pyrite-type MnTe2 (space group Pa-3)
functional: r2SCAN+D4
formation energy: -0.43 eV atom⁻¹
observed: formation enthalpy = -123.4 kJ/mol, or -0.4263 eV/atom (cubic, 298 K)

cubic NaClO3
functional: PBE+D3
static relative permittivity: 5.3
observed: static permittivity = 5.76 (301 K, unclamped, at 1 kHz)

Cs2SO4 (space group Pnma)
functional: HSEsol
computed minimum direct energy gap: 7.09 eV

pyrite-type SiAs2
functional: MS2
cell volume per atom: 17.7 Å3/atom
observed: volume = 18.21 Å³/atom (diffraction)

rock-salt KCl
functional: PBE+D3
static relative permittivity: 5.0
observed: static permittivity = 4.84 (tabulated)

MoSi2-type OsAl2
functional: HSEsol
computed minimum direct energy gap: 2.09 eV

hP12-WB2 (space group P63/mmc)
functional: optB86b-vdW
cell volume per atom: 9.2 Å3/atom
observed: volume = 8.91 Å³/atom (diffraction)

beta-HfB2O5
functional: r2SCAN, Reuss's bound at 300 K
bulk modulus B_0: 229 GPa
observed: bulk modulus = 223 GPa (single crystal, synchrotron single-crystal X-ray diffraction in a diamond anvil cell)

γ-CuBr (space group F-43m)
functional: rev-vdW-DF2
computed minimum direct energy gap: 0.40 eV
observed: band gap = 2.94 eV (298 K)

ilmenite FeTiO3 (space group R-3)
functional: optB88-vdW
computed energy band gap: 0.00 eV

huntite-type GdFe3(BO3)4
functional: GGA-PBEsol
polycrystalline shear modulus G: 47.4 GPa
tensile modulus (isotropic): 130 GPa
Poisson coefficient ν in the isotropic approximation: 0.372
C11: 304 GPa
C12: 185 GPa
C13: 106 GPa

wolframite-type MnWO4
functional: revPBE
remark: the highest polar mode's
Γ-point TO mode frequency: 785 cm⁻¹